{"compound": "trigonal In2GaAl3N6", "space_group": "P3m1", "system": "neutral gallium on the indium site (site 1 of 2), 36-atom simulation cell", "method": "r²SCAN", "calculated largest Eg near the Fermi energy [eV]": 1.260, "calculated electronic gap between occupied and empty levels [eV]": 1.260}
{"compound": "orthorhombic NaGe2N3", "space_group": "Cmc2_1", "system": "silicon incorporated on the nitrogen sublattice (4-fold site), substitution level 1/18", "method": "HSE06@PBE", "calculated largest Eg near the Fermi energy [eV]": 1.718, "calculated electronic gap between occupied and empty levels [eV]": 1.718, "net magnetic moment of the simulation cell (spin only) [μ_B]": 1, "largest atomic spin magnetic moment [μ_B]": 0.228}
{"compound": "rhombohedral ordered Al1.5Ga0.5O3", "space_group": "R3", "system": "mercury incorporated on the gallium sublattice, substitution level 1/4", "method": "PBEsol+D3(BJ)", "calculated largest Eg near the Fermi energy [eV]": 3.174, "calculated electronic gap between occupied and empty levels [eV]": 0.000, "measured": "Al1.5Ga0.5O3 (alloy, R-3c): band gap = 7.88 eV (film, XPS energy-loss onset)"}
{"compound": "tetragonal CdZn2S3", "space_group": "I-4m2", "method": "HSE06", "calculated largest Eg near the Fermi energy [eV]": 2.758, "calculated electronic gap between occupied and empty levels [eV]": 2.758}
{"compound": "NaScO2", "space_group": "R-3m", "system": "Cd substituting for Na, under +4.5% of biaxial strain in the (0001) plane, 1 in 7", "method": "PBE+D2", "calculated largest Eg near the Fermi energy [eV]": 2.758, "calculated electronic gap between occupied and empty levels [eV]": 0.000}
{"compound": "orthorhombic ordered Sn0.5Ge0.5Se", "space_group": "Pmc2_1", "method": "HSE06", "calculated largest Eg near the Fermi energy [eV]": 1.105, "calculated electronic gap between occupied and empty levels [eV]": 1.105}
{"compound": "GaF3", "space_group": "R-3c", "method": "HSE06@PBE", "calculated largest Eg near the Fermi energy [eV]": 7.006, "calculated electronic gap between occupied and empty levels [eV]": 7.006, "measured": "band gap = 9.8 eV"}
{"compound": "theta-Al2O3", "method": "vdW-DF2", "calculated largest Eg near the Fermi energy [eV]": 5.023, "calculated electronic gap between occupied and empty levels [eV]": 5.023, "measured": "band gap = 7.4 eV (θ)"}
{"compound": "monoclinic NaO4I", "space_group": "C2/c", "system": "fluorine incorporated on the oxygen sublattice, substitution level 1/16", "method": "HSE06@PBE", "remark": "doubtful", "calculated largest Eg near the Fermi energy [eV]": 1.535}
{"compound": "HfTi3O8", "space_group": "Cm", "method": "HSE06", "calculated largest Eg near the Fermi energy [eV]": 3.837, "calculated electronic gap between occupied and empty levels [eV]": 3.837}
{"compound": "monoclinic ordered Sn1.5Si1.5N4", "space_group": "Pm", "method": "HSEsol", "calculated largest Eg near the Fermi energy [eV]": 2.826, "calculated electronic gap between occupied and empty levels [eV]": 2.826}
{"compound": "rhombohedral Cd2Zn3S4Se", "space_group": "R3m", "method": "HSE06", "calculated largest Eg near the Fermi energy [eV]": 2.276, "calculated electronic gap between occupied and empty levels [eV]": 2.276}
{"compound": "In3Ga5N8", "space_group": "P3m1", "system": "neutral In-on-Ga antisite (site 5 of 5), 48-atom cell", "method": "HSE06@PBE", "calculated largest Eg near the Fermi energy [eV]": 1.256, "calculated electronic gap between occupied and empty levels [eV]": 1.256}
{"compound": "In2Al2P3As", "space_group": "Pm", "method": "PBE", "calculated largest Eg near the Fermi energy [eV]": 1.048, "calculated electronic gap between occupied and empty levels [eV]": 1.048}
{"compound": "tetragonal LiCuGa2Se4", "space_group": "I-4", "method": "optB88-vdW", "calculated largest Eg near the Fermi energy [eV]": 0.652, "calculated electronic gap between occupied and empty levels [eV]": 0.652}
{"compound": "KB3H3", "space_group": "Fm-3m", "system": "Cs substituting for K, 1 in 8", "method": "PBE0@PBE", "calculated largest Eg near the Fermi energy [eV]": 6.506, "calculated electronic gap between occupied and empty levels [eV]": 6.506}
{"compound": "rhombohedral Li2TaNbO6", "space_group": "R3", "system": "tungsten incorporated on the niobium sublattice, substitution level 1/4", "method": "PBEsol", "calculated largest Eg near the Fermi energy [eV]": 2.864, "calculated electronic gap between occupied and empty levels [eV]": 0.000}
{"compound": "Mo4S3Se3Te2", "space_group": "Pm", "method": "vdW-DF", "calculated largest Eg near the Fermi energy [eV]": 0.435, "calculated electronic gap between occupied and empty levels [eV]": 0.435}
{"compound": "hexagonal ordered W0.75Mo0.25Se2", "space_group": "P-6m2", "method": "rVV10", "calculated largest Eg near the Fermi energy [eV]": 0.855, "calculated electronic gap between occupied and empty levels [eV]": 0.855}
{"compound": "wurtzite InP", "system": "neutral phosphorus monovacancy, 36-atom simulation cell", "method": "BLYP", "calculated largest Eg near the Fermi energy [eV]": 0.544, "calculated electronic gap between occupied and empty levels [eV]": 0.000, "measured": "InP (P63mc): band gap = 1.42 eV (nanostructure, 300 K, photoluminescence)"}
{"compound": "zinc-blende GaP", "space_group": "F-43m", "method": "HSE06", "calculated largest Eg near the Fermi energy [eV]": 2.344, "calculated electronic gap between occupied and empty levels [eV]": 2.344, "measured": "band gap = 2.26 eV (300 K)"}
{"compound": "2H-SiC", "space_group": "P6_3mc", "system": "neutral silicon on the carbon site, biaxial ε∥ = +1.5% on (0001), 36 atoms/cell", "method": "LDA", "calculated largest Eg near the Fermi energy [eV]": 1.741, "calculated electronic gap between occupied and empty levels [eV]": 1.741, "measured": "undoped SiC (2H, P63mc): band gap = 3.2 eV"}
{"compound": "trigonal SrZn2P2", "space_group": "P-3m1", "system": "gold incorporated on the zinc sublattice, substitution level 1/12", "method": "PBEsol", "calculated largest Eg near the Fermi energy [eV]": 0.556, "calculated electronic gap between occupied and empty levels [eV]": 0.000, "measured": "undoped SrZn2P2 (P-3m1): band gap = 1.7 eV (powder, diffuse reflectance)"}
{"compound": "monoclinic CaMg5Te6", "space_group": "Cm", "method": "MS2", "calculated largest Eg near the Fermi energy [eV]": 3.051, "calculated electronic gap between occupied and empty levels [eV]": 3.051}
{"compound": "cubic ordered InAs0.75P0.25", "space_group": "P-43m", "method": "HSEsol", "calculated largest Eg near the Fermi energy [eV]": 0.390, "calculated electronic gap between occupied and empty levels [eV]": 0.390}
{"compound": "tetragonal Ga2AlN3", "space_group": "I-4m2", "system": "tin incorporated on the aluminum sublattice, substitution level 1/5", "method": "PBEsol", "calculated largest Eg near the Fermi energy [eV]": 1.874, "calculated electronic gap between occupied and empty levels [eV]": 0.000, "measured": "Ga2AlN3 (alloy, P63mc): band gap = 4.09 eV (film, photoluminescence peak)"}
{"compound": "monoclinic GaTe", "method": "HSE06@PBE", "calculated largest Eg near the Fermi energy [eV]": 1.187, "calculated electronic gap between occupied and empty levels [eV]": 1.187, "measured": "band gap = 1.69 eV"}
{"compound": "rhombohedral ordered Sc0.5In0.5N", "space_group": "R-3m", "system": "titanium incorporated on the indium sublattice, substitution level 1/8", "method": "SCAN", "calculated largest Eg near the Fermi energy [eV]": 1.388, "calculated electronic gap between occupied and empty levels [eV]": 0.000}
{"compound": "TiGaCl6", "system": "2D sheet", "method": "PBE", "calculated largest Eg near the Fermi energy [eV]": 2.279, "calculated electronic gap between occupied and empty levels [eV]": 0.154}
{"compound": "monoclinic ordered Ga0.5Al0.5As", "space_group": "P2/m", "method": "r²SCAN", "calculated largest Eg near the Fermi energy [eV]": 0.331, "calculated electronic gap between occupied and empty levels [eV]": 0.331}
{"compound": "MgCdSe2", "space_group": "I-42d", "system": "Sb substituting for Se, 1 in 16", "method": "PBE0", "remark": "doubtful", "calculated largest Eg near the Fermi energy [eV]": 1.159, "net magnetic moment of the simulation cell (spin only) [μ_B]": 1, "largest atomic spin magnetic moment [μ_B]": 0.309}
{"compound": "cubic Rb2SiF6", "space_group": "Fm-3m", "method": "PBE0@PBE", "calculated largest Eg near the Fermi energy [eV]": 10.38, "calculated electronic gap between occupied and empty levels [eV]": 10.38}